Simulation summary

Task: estimate the GFN1-xTB (tight binding) result for B4NPAs2 [Pmm2] (at 3 GPa).
Answer: V/N 13.3 Å³/atom

Task: estimate the DFT-r2SCAN result for Co6IrNi [P-6m2].
Answer: V/N 11.2 Å³/atom

Task: estimate the PET-OMat-S (machine-learned potential) result for Ta₃GeSi₅ [Cm, #8].
Answer: V/N 15.0 Å³/atom

Q: What does DFT-PBEsol give for Al7P6As [R3m]?
A: The V/N is 20.8 Å³/atom.

Q: What does GFN1-xTB (tight binding) give for ZrSi2N4 [Pm] (+1% uniaxial strain along [100]) (remark: doubtful: it relaxed to a cell whose proportions differ from the given one's by over 8%)?
A: The V/N is 12.3 Å³/atom.

Q: What does DFT-PBEsol give for Li4VH4 [I4/m] (remark: not the ground state)?
A: The V/N is 9.4 Å³/atom.

Task: estimate the DFT-PBEsol result for WMoO6 [P4cc] (-0.75% biaxial strain in the (001) plane).
Answer: V/N 13.3 Å³/atom

Experiment gives unstrained SrZn2Sb2 (P-3m1) a volume of 27.06 Å³/atom (diffraction).
Task: estimate the DFT-r2SCAN result for SrZn2Sb2 [P-3m1] (-3% uniaxial strain along [11-20]).
Answer: V/N 26.8 Å³/atom

Q: What does DFT-PBE give for IrCo2 [C2/c]?
A: The V/N is 12.2 Å³/atom.

Q: What does PBE+D3(BJ) give for TaSnSe₄ [P-3m1, #164]?
A: The V/N is 22.8 Å³/atom.

Task: estimate the DFT-PBEsol result for PbGeCSi [R3m] (at 8 GPa).
Answer: V/N 16.5 Å³/atom

Q: What does vdW-DF-cx give for ordered AlP₀.₂As₀.₈ [R3m, #160] (biaxially strained by +0.5% in the (0001) plane)?
A: The V/N is 23.1 Å³/atom.